lithium hydroselenide (Ama2, no. 40) was studied in optPBE-vdW, where its cell volume per atom equals 18.7 Å³ per atom.

NbIrCu4 (F-43m) was studied in MACE-MPA-0 (machine-learned potential), where its cell volume per atom equals 12.9 Å³ per atom.

Al4PAs2Sb (R3m) (+1% uniaxial strain along [0001]) was studied in DFT-r2SCAN, where its cell volume per atom equals 23.9 Å³ per atom.

CuNdSi (P6_3/mmc, no. 194) was studied in DFT-r2SCAN, where its cell volume per atom equals 20.2 Å³ per atom. When it is measured, the volume is 20.01 Å³/atom (diffraction).